DFT results

## Au2SnTe3 (100) surface [Imm2], 9.1-Å-thick slab
PET-OMAD-S (machine-learned potential) results
E_surf: 0.20 J/m^2

## BaAu2 (11-20) surface [P6/mmm], 4.8-Å-thick slab
DFT-LDA results
work function: 4.32 eV

## FeNiB (010) surface [Ima2], 7.5-Å-thick slab
DFT (PBEsol) results
density of states N(E) averaged over approximately E_F ± 0.2 eV: 0.799 states/eV per atom
near-E_F spin polarization: -49.37 %
largest local magnetic moment (spin contribution): 2.587 μ_B

## CaMnSn [P4/nmm]
DFT (PBEsol) results
remark: not the ground state
unit-cell edge length a: 4.444 angstrom
lattice parameter c: 7.215 angstrom
density ρ: 4.982 g/cm3
mean nearest-neighbour (NN) spacing: 2.883 angstrom
minimum interatomic distance: 2.712 angstrom
experiment: a = 4.484, c = 7.499 Å (diffraction)

## Cu4InGa3O8 [P-3m1]
DFT (PBEsol) results
formation energy: -1.28 eV atom⁻¹

## TiSnS4 (110) surface [Imma], 7.5-Å-thick slab
DFT-LDA results
ionization potential: 6.28 eV

## PtCuAsS2 [Cmc21], neutral S vacancy (next to 1 As, 2 Cu and 1 Pt), 30 atoms per supercell
r2SCAN meta-GGA results
remark: doubtful: the average over energy may be far from the value at the Fermi level itself, and can even change the other way
density of states N(E) averaged over approximately E_F ± 0.4 eV: 0.243 states/eV per atom

## FeCoB2 [Pmn21]
DFT (PBEsol) results
density of states N(E) averaged over approximately E_F ± 0.4 eV: 0.683 states/eV per atom
near-E_F spin polarization: -51.11 %
largest local magnetic moment (spin contribution): 1.065 μ_B